When an ultrathin sheet of WMoSe₄ [Pmmn, orthorhombic] (layer number N = 1) is calculated with HSE06@PBE, the computed minimum direct band gap is 2.055 eV. As measured, bulk WMoSe4 (alloy, P63/mmc) has a smallest direct gap of 1.6 eV (80 K, reflectance).
We ran DFT (PBE) on the (0001) surface of C40 NbSi2 [P6422] (4.4 Å film) and found that its average DOS within approximately ±0.2 eV of the Fermi level is 0.556 states/eV per atom.